Computed values

Q: What does r²SCAN+rVV10 give for TlGaBr4 (P21/c)?
A: The V/N is 32.6 Å³ per atom.

Q: What does r²SCAN+rVV10 give for LiUI4Br2 (C2/m)?
A: The V/N is 37.6 Å³ per atom.

Q: What does r²SCAN+rVV10 give for Cs2RbSr2Br7 (I4/mmm)?
A: The V/N is 42.4 Å³ per atom.

Task: estimate the r²SCAN+rVV10 result for Li2ThSb2 (P-3m1).
Answer: V/N 26.8 Å³ per atom

Task: estimate the DFT (r2SCAN) result for Cu3Ga3SiSe8 (P-4).
Answer: V/N 22.4 Å³ per atom

Task: estimate the DFT (r2SCAN) result for Sc8Rh2Al (Imm2).
Answer: V/N 21.0 Å³ per atom

Q: What does r²SCAN+rVV10 give for MnGeS3 (P21/c)?
A: The V/N is 23.9 Å³ per atom.

Task: estimate the r²SCAN+rVV10 result for Ba2MnInS5 (Cmc21).
Answer: V/N 25.0 Å³ per atom

Q: What does r²SCAN+U give for NdMnO4 (I41/amd)?
A: The V/N is 14.3 Å³ per atom.

Q: What does DFT (r2SCAN) give for Ti2CoPt (P2/m)?
A: The V/N is 14.4 Å³ per atom.

Q: What does DFT (r2SCAN) give for Sc2BiO (P4/nmm)?
A: The V/N is 18.7 Å³ per atom.

Task: estimate the DFT (r2SCAN) result for Ba2AgSi (Amm2).
Answer: V/N 34.2 Å³ per atom

Q: What does DFT (r2SCAN) give for Y2PtGe3 (Fmmm)?
A: The V/N is 20.7 Å³ per atom.

Task: estimate the r²SCAN+rVV10 result for C8H18O4S4 (C2/c).
Answer: V/N 9.8 Å³ per atom

Q: What does DFT (r2SCAN) give for Pd8Cu2S (Immm)?
A: The V/N is 14.6 Å³ per atom.

Task: estimate the DFT (r2SCAN) result for NiPd2Te4 (C2/m).
Answer: V/N 22.3 Å³ per atom

Q: What does DFT (r2SCAN) give for Sc4Pt2AgGa (R-3m)?
A: The V/N is 18.4 Å³ per atom.

Task: estimate the DFT (r2SCAN) result for Y8Ru (P-62m).
Answer: V/N 30.1 Å³ per atom

Q: What does DFT (r2SCAN) give for La3Zn3Al8 (Immm)?
A: The V/N is 20.6 Å³ per atom.

Q: What does DFT (r2SCAN) give for Y2Pt (Cmc21)?
A: The V/N is 26.2 Å³ per atom.

Task: estimate the r²SCAN+rVV10 result for CsNaTiSe3 (Cmcm).
Answer: V/N 29.8 Å³ per atom

Task: estimate the DFT (r2SCAN) result for LaAs5 (P21/m).
Answer: V/N 25.0 Å³ per atom

Q: What does r²SCAN+U give for Cr2V4O13 (P21/c)?
A: The V/N is 14.4 Å³ per atom.
In the lab, it shows a volume of 14.33 Å³/atom (298 K, diffraction).

Q: What does r²SCAN+U give for CuHgPtO4 (Imma)?
A: The V/N is 12.5 Å³ per atom.

Task: estimate the DFT (r2SCAN) result for Sr3Ga2Sn2 (Immm).
Answer: V/N 31.0 Å³ per atom

Q: What does DFT (r2SCAN) give for TaNb3Ru2 (Cmmm)?
A: The V/N is 16.4 Å³ per atom.

Task: estimate the DFT (r2SCAN) result for PrGdAg2O4 (P-3m1).
Answer: V/N 18.1 Å³ per atom

Q: What does DFT (r2SCAN) give for Y2VIr4Si3 (P-4m2)?
A: The V/N is 16.8 Å³ per atom.

Task: estimate the DFT (r2SCAN) result for Sr4IrGa (C2/c).
Answer: V/N 34.0 Å³ per atom

Task: estimate the DFT (r2SCAN) result for K2CeW3O12 (R-3m).
Answer: V/N 16.5 Å³ per atom

Task: estimate the DFT (r2SCAN) result for Zr4Zn2S (C2/m).
Answer: V/N 19.4 Å³ per atom

Q: What does DFT (r2SCAN) give for Lu6Si4O17 (P2/c)?
A: The V/N is 12.7 Å³ per atom.